First-principles data

HSE predicts that the BaMgCu (101) surface (P4/nmm) (7.8 Å film) (remark: doubtful: it includes the strain energy of another functional's geometry) has a surface energy of 0.55 J/m2.
MS-B86bl gives a thin (001)-oriented layer of CaIn₂Ir₄Sn₄ (about 14 Å thick (on the ordered crystal's own axes), with Ge for the outermost Sn) a density of states within about 0.2 eV of the Fermi level of 0.443 states/eV per atom.
r²SCAN gives FeBi₂F₈ (C2/m) a volume of 14.5 Å³/atom.
HISS gives Nb₃W₆Ta₂Mo (Immm) a density of states within about 0.4 eV of the Fermi level of 0.544 states/eV per atom and an energy of mixing from NbW2Mo and NbW2Ta in the Immm structure of 0.083 meV/atom.
r2SCAN+SOC gives Ti₃VC₃N (Cm) a computed band gap of 0.00 eV.
B1WC gives P substituting for Mg in post-perovskite MgGeO3 (Cmcm) (1 in 6) (remark: doubtful) a computed widest gap near the Fermi level of 1.149 eV. Measurements on undoped MgGeO3 (Pbca) find an optical gap of 5.68 eV (polycrystal, 295 K, diffuse reflectance).
MACE-MPA-0 (machine-learned potential) predicts that the (11-20) surface of MgCd2Zn2Se5 (R3m) (6.2 Å film) has a surface energy of 0.31 J/m2.
BEEF-vdW predicts that the (100) surface of K2Sn3Te5 (C2/m) (20.4 Å film) has an electron affinity of 3.92 eV.